Computed values

## Ga2Al2P3Sb in P3m1, No. 156, aluminum-site germanium (Ge_{Al}) (next to 3 P and 1 Sb), x_Ge = 12.5%
HSE06 results
remark: doubtful
total magnetic moment per cell: 0.500 μB
largest on-site spin moment: 0.079 μB

## CoAg in P3m1, No. 156
r²SCAN results
V/N: 14.2 Å3/atom

## Sc2AlSi2 in P4/mbm
r2SCAN+SOC results
density of states within about 0.4 eV of the Fermi energy: 0.352 states/eV per atom

## (100) MgIn2Ga2 surface in P4/mbm, No. 127, 3.6 Å thick
WC results
theoretical band-gap energy: 0.00 eV

## Y5AgSe4 in C2/m
PET-MAD-S 1.6 (machine-learned potential) results
E_form: -1.66 eV/atom

## HfZrIr6B in F-43m, No. 216
MACE-MPA-0 (machine-learned potential) results
V/N: 14.8 Å3/atom

## La5As3PSb in Cm, No. 8
PBEsol results
average bond length from P to its 6 closest atoms: 3.025 angstrom
average bond length from As to its 6 closest atoms: 3.064 angstrom

## Pd3CuSe6 in R3, No. 146
r²SCAN results
length of lattice vector a: 6.432 angstrom
lattice parameter c: 16.76 angstrom

## (001) Ba5P4 surface in Cmce, No. 64, 4.2 Å thick
mBEEF results
theoretical Eg^dir: 0.648 eV

## NaCaLaF6 in P3, No. 143
HISS results
theoretical max. energy gap near EF: 10.73 eV
theoretical highest occupied to lowest unoccupied eigenvalue gap: 10.73 eV

## BaSr3La2O6 in C2, No. 5
TM results
remark: doubtful: it includes the strain energy of another functional's geometry
mixing energy relative to Ba2LaO3 and Sr2LaO3 in the Immm structure: 5.527 meV per atom

## GaAl6P2As5 in R3m, No. 160, neutral arsenic monovacancy (V_{As}) (site 3 of 5), 42-atom host supercell
r²SCAN results
remark: doubtful
theoretical max. energy gap near EF: 0.203 eV

## Ba2SrWO6 in C2/m, (010) surface, 9.0 Å film
HSE06 results
electron affinity χ: 2.42 eV

## MnPtSe4 in C2/m, sheet, 1 layer
rVV10 results
remark: not the ground state
cleavage energy Ecl: 0.48 J/m2

## TaV2Ge2 in P4/mbm, No. 127
r²SCAN results
theoretical density: 9.613 g/cc
nearest-neighbor distance averaged over all atoms: 2.533 angstrom
length of lattice vector a: 6.711 angstrom
lattice parameter c: 3.284 angstrom
average bond length from V to its 6 closest atoms: 2.575 angstrom

## RhNbO4 in P2/c, (001) surface, 5.1 Å film
PBEsol results
remark: doubtful: this method may have relaxed the cell to another structure than the given one
VBM depth below vacuum: 5.85 eV

## ordered Ga0.6Al0.4P in Imm2, No. 44
HSE06 results
theoretical Eg^dir: 2.395 eV

## Mg4Pd2Ag3 in P-3m1, No. 164
MACE-MPA-0 (machine-learned potential) results
minimum optical phonon frequency ω_min at the Γ point (imaginary modes negative): 55.75 cm^-1

## Pb4Sn4Se2TeS5 in Pm, No. 6
PBEsol results
theoretical density: 6.918 g/cc
nearest-neighbor distance averaged over all atoms: 2.889 angstrom
length of lattice vector a: 7.266 angstrom
lattice parameter b: 4.203 angstrom
lattice parameter c: 13.95 angstrom
angle between the a and c axes of the conventional cell: 99.71 degrees

## V2WB6 in P6/mmm, No. 191, vanadium-site molybdenum (Mo_{V}), 1 out of 6
r²SCAN results
density of states within about 0.4 eV of the Fermi energy: 0.436 states/eV per atom

## FrNaS in Cmcm, No. 63
PBEsol results
V/N: 35.1 Å3/atom

## In2Au2Sn in P-3m1, (10-10) surface, 11.9 Å film
rev-vdW-DF2 results
density of states within about 0.2 eV of the Fermi energy: 0.483 states/eV per atom

## Rh2PtCuAl8 in C222, No. 21, copper-site cobalt (Co_{Cu}), 1 out of 4
r2SCAN+rVV10 results
remark: doubtful: the cells may differ in a second way, such as a distortion that only some of them made, so their differences needn't come from the stated change
substitution energy E_sub: -0.47 eV

## wurtzite indium(III) arsenide
CAM-B3LYP results
theoretical max. energy gap near EF: 2.618 eV
theoretical highest occupied to lowest unoccupied eigenvalue gap: 2.618 eV
measured: InAs (wurtzite, P63mc): band gap 0.44 eV (nanostructure, 300 K, polarized photocurrent spectroscopy)

## TiAlTa2C4 in P2/m, No. 10, neutral titanium on the aluminum site (Ti_{Al}), 32-atom cell, μi = μi(pure element)
r2SCAN+rVV10 results
remark: doubtful
defect formation enthalpy ΔHf: -2.81 eV

## NiPd2Fe in P4/mmm, No. 123
HSE06 results
net spin moment: 1.32 Bohr magnetons per atom

## CsLiFeS2 in Cmme, No. 67, sulfur-site arsenic (As_{S}), 1 out of 12
HSE06 results
total magnetic moment per cell: 25 μB
largest on-site spin moment: 3.681 μB

## (11-20) Co2Ni7 surface in P-31m, No. 162, 6.4 Å thick
PBEsol results
γ_surf: 2.72 J/m2

## PtSeTe in P3m1, No. 156, neutral selenium monovacancy (V_{Se}) (site 4 of 5), 45-atom host supercell
r²SCAN results
density of states within about 0.4 eV of the Fermi energy: 0.348 states/eV per atom

## ordered AlAs0.875Sb0.125 in Pmm2, No. 25
HSE06 results
theoretical max. energy gap near EF: 1.635 eV
theoretical highest occupied to lowest unoccupied eigenvalue gap: 1.635 eV

## Y3Sc4N7 in R-3m, Sr substituting for Y (site 1 of 2), 1 in 9
HSE06 results
theoretical max. energy gap near EF: 0.934 eV
theoretical highest occupied to lowest unoccupied eigenvalue gap: 0.000 eV

## HfZrO in P21/c, No. 14
r²SCAN results
density of states within about 0.4 eV of the Fermi energy: 0.357 states/eV per atom